DFT results

PBEsol predicts that HfZrO3S (space group Pmm2) has a static dielectric constant κ of 23.6.
PBEsol predicts that Li2ZrN2 (space group P-3m1) (+3% uniaxial strain along [11-20], other dimensions held) has a static dielectric constant κ of 41.3.
PBE gives LiMg6GaO8 (space group P4/mmm) (-1% uniaxial strain parallel to [110]) a static dielectric constant κ of 15.0.
PBEsol gives CaSrNF (space group R3m) (under biaxial strain of -0.5% in the (0001) plane) a static dielectric constant κ of 20.8.
PBEsol predicts that GeC5 (space group P3m1) (under biaxial strain of +1.2% in the (0001) plane) has a static dielectric constant κ of 8.3.
PBEsol predicts that GaAl5P3As3 (space group P3m1) (+2% biaxial strain in (0001), no Poisson relaxation) (remark: doubtful) has a static dielectric constant κ of 11.9.
r2SCAN gives Mg3ZnO4 (space group Pm-3m) (applied [001]–[110] shear of +2.25%) a static dielectric constant κ of 12.3.
PBEsol predicts that HfSiC2 (space group P6_3mc) (remark: doubtful) has a static dielectric constant κ of 19.0.
r2SCAN gives Al4P3As (space group Amm2) (-1.2% uniaxial strain parallel to [010]) a static dielectric constant κ of 9.6.
PBE predicts that Li2Pb2Mg2O5 (space group P-3m1) (remark: doubtful) has a static dielectric constant κ of 69.6.
In the lab, La2O3 (P-3m1) shows a static permittivity of 30 (approximate). PBEsol gives hexagonal La2O3 (space group P-3m1) a static dielectric constant κ of 26.2.
PBE gives CdZnS2 (space group P3m1) (+1.5% uniaxial strain parallel to [1-100]) (remark: doubtful) a static dielectric constant κ of 10.0.
As measured, unstrained WSe2 (P63/mmc) has a static permittivity of 9 (along c). PBE+D3(BJ) gives 2H-tungsten(IV) selenide (under biaxial strain of +1% in the (0001) plane) a static dielectric constant κ of 13.3.
PBE gives AlCl3 (aluminum trichloride) (space group R-3c) a static dielectric constant κ of 13.2.
Measurements on unstrained GeO2 (P42/mnm) find a static permittivity of 14.5 (single crystal, in the basal plane, infrared reflectance). PBEsol predicts that rutile GeO2 (space group P42/mnm) (+1.6% uniaxial strain along [100], other dimensions held) has a static dielectric constant κ of 14.7.
Experimentally, unstrained ZnS (F-43m) has a static permittivity of 8.9 (300 K, oscillator fit to infrared reflectivity). PBEsol gives 8H-zinc(II) sulfide (space group P6_3mc) (under biaxial strain of -3% in the (0001) plane) a static dielectric constant κ of 8.6.
PBE gives GeSi2N4 (space group I-42d) a static dielectric constant κ of 10.2.
As measured, Ge3N4 (amorphous) has a static permittivity of 8 (CVD film). PBE predicts that Ge3N4 (germanium(IV) nitride) (space group I-43d) has a static dielectric constant κ of 12.2.
PBE predicts that BeLa2Sb2Te (space group P-6m2) (remark: doubtful) has a static dielectric constant κ of 21.5.
PBEsol gives LiNbO2 (space group P63/mmc) (+2% biaxial strain in the (11-20) plane) a static dielectric constant κ of 16.2.
PBE+D3(BJ) gives LiOH (anhydrous lithium hydroxide) (space group P4/nmm) (+0.75% uniaxial strain parallel to [100]) a static dielectric constant κ of 7.0.
PBEsol gives InGa2AlO6 (space group R3) (under biaxial strain of +1.2% in the (0001) plane) a static dielectric constant κ of 14.7.
r2SCAN predicts that Sc2AlN3 (space group P-3m1) has a static dielectric constant κ of 34.6.
PBE gives Ga2Al3P5 (space group I-4m2) (at 6 GPa) a static dielectric constant κ of 10.8.
PBE gives wurtzite-derived zinc silicon nitride (under biaxial strain of -2% in the (010) plane) a static dielectric constant κ of 9.7.
PBE+D3(BJ) predicts that HfS3 (hafnium trisulphide) (space group P2_1/m) (remark: doubtful) has a static dielectric constant κ of 10.9.
PBEsol gives NaAg3I4 (space group P-43m) a static dielectric constant κ of 6.1.
PBEsol predicts that MgZnSSe (space group P3m1) (+1.2% biaxial strain in the (0001) plane) has a static dielectric constant κ of 8.6.
revPBE+D3(BJ) predicts that zinc-blende beryllium selenide (space group F-43m) has a static dielectric constant κ of 7.5.
PBE+D3(BJ) gives Au2WS4 (space group P-42m) (remark: doubtful) a static dielectric constant κ of 7.7.
PBEsol gives Mg5Zn2O7 (space group C2/m) (ε = +4.5% along [010], all other strain components zero) a static dielectric constant κ of 19.8.
Experiment gives unstrained SiC (4H, P63mc) a static permittivity of 10 (300 K). PBEsol predicts that 2H-carborundum (space group P6_3mc) (under biaxial strain of -1.5% in the (10-10) plane) has a static dielectric constant κ of 10.5.